We ran r²SCAN on pyrochlore Y2V2O7 and found that its mean atomic volume is 11.4 Å³ per atom.

When ZrTi2Pt3Si3 [P3m1, no. 156] is calculated with PET-OMat-S+D3(BJ) (machine-learned potential), the min. optical phonon freq. at Γ (imag. as negative) is 72.80 1/cm.

When HgCu2SbS4 [I-42m, no. 121] is calculated with r²SCAN, the mean atomic volume is 22.0 Å³ per atom.

We ran HSE06+D3 on WCl6 [R-3] (at 4.5 GPa) and found that its volume change is -23.28 %.

We ran MN12-SX on Ge2S3H2 [R-3, no. 148] (+1.5% biaxial strain in the (0001) plane) and found that its computed energy gap is 3.24 eV.

When W3VS3Se5 [P3m1, no. 156] is calculated with PBEsol+DMFT, the largest lasting magnetic moment of any d shell in the paramagnetic regime is 0.543 μB, the largest instantaneous d-shell moment m_inst is 1.838 μB and the m*/m_band is 1.424.

When ZrSnTe10 [Amm2, no. 38] (at 4 GPa) is calculated with rev-vdW-DF2 (remark: doubtful: it relaxed to a cell whose proportions differ from the given one's by over 8%), the mean atomic volume is 29.8 Å³ per atom.

When In4N2AsSb [Pmm2, no. 25] is calculated with r²SCAN, the mean atomic volume is 22.6 Å³ per atom.

We ran GGA-PBEsol on W2Si [P-31m] and found that its mean atomic volume is 17.5 Å³ per atom.

When L21 MnCo2Ge (+1.6% biaxial strain in the (001) plane, other dimensions held) is calculated with TASK (remark: doubtful: the run may have ended in a false, metastable or unconverged electronic or spin state), the magnetic moment is 1.35 μB per atom. Measurements on unstrained MnCo2Ge (Fm-3m) find a saturation moment per atom of 1.278 μB (saturation magnetisation).

When Ga3PAsSb [P3m1, no. 156] is calculated with GGA-PBEsol, the lattice constant a is 4.058 Å, the cell length c is 9.971 Å, the ρ is 5.101 g cm⁻³ and the mean distance to the closest neighbouring atom is 2.439 Å.

We ran PET-OMAD-S (machine-learned potential) on Sn3Zn3SeTe5 [P2/m, no. 10] and found that its min. optical phonon freq. at Γ (imag. as negative) is -59.12 1/cm.

When V2Co [I4/mcm] is calculated with GGA-PBEsol, the min. optical phonon freq. at Γ (imag. as negative) is 163.4 1/cm.

We ran HSE on B3 BeTe and found that its lattice constant a is 5.630 Å, its ρ is 5.085 g cm⁻³, its mean distance to the closest neighbouring atom is 2.438 Å, its shortest Be nearest-neighbour distance is 2.438 Å and its maximum distance from Be to its first-shell neighbors is 2.438 Å. In experiments on it, a = 5.59 Å (zincblende) and the density is 5.09 g/cm³ (zincblende, calculated (X-ray) density).

When ZrMoCN [P3m1, no. 156] is calculated with PET-OMat-S (machine-learned potential), the elastic stiffness c44 is 79.80 GPa, the polycrystalline Poisson's ratio ν (Hill average) is 0.300, the longitudinal wave speed cL in a polycrystal is 7.404 km/s, the aggregate shear-wave velocity VS is 3.956 km/s and the elastic-constant Debye temperature TD is 580.7 K.

When C7H6ClNO4S [P-1, no. 2] (-1.5% uniaxial strain along [001], other dimensions held) is calculated with rVV10, the strain energy is 0.155 meV atom⁻¹ and the uniaxial tensile stress (negative in compression) is -0.327 GPa.

When C8H8OSe2 [P-1, no. 2] is calculated with r2SCAN+D3(BJ), the mean atomic volume is 10.8 Å³ per atom.

When ZnSnBr6 [R-3] is calculated with BLYP, the incompressibility is 17 GPa.

We ran GGA-PBEsol on Cu2NiSnO4 [P2/m] (spins 90° spiral) and found that its magnetic moment is 0.00 μB per atom.

We ran GGA-PBEsol on MgNbCo2 [Fm-3m, no. 225] and found that its elastic-constant Debye temperature TD is 453.0 K.

We ran GGA-PBEsol on Pt5CdSi [P4/mmm, no. 123] and found that its min. optical phonon freq. at Γ (imag. as negative) is 59.94 1/cm.

We ran optB88-vdW on ScNb2O6 [P21, no. 4] (remark: doubtful: it includes the strain energy of another functional's geometry) and found that its energy difference ΔE with respect to the P21/c ordered configuration is 2.858 meV atom⁻¹.

We ran SG4 on SrRh2SiGe [Fmm2, no. 42] (Fmm2 order) (remark: doubtful: it includes the strain energy of another functional's geometry) and found that its energy difference ΔE with respect to the I4mm ordered configuration is -0.381 meV atom⁻¹.

When La4Ni3PtO10 [P-1, no. 2] (-3% biaxial strain in the (001) plane) is calculated with HSE, the lattice constant a is 5.415 Å, the unit cell dimension b is 5.445 Å, the cell length c is 7.861 Å, the ρ is 7.862 g cm⁻³, the mean distance to the closest neighbouring atom is 2.035 Å and the shortest Ni nearest-neighbour distance is 1.828 Å.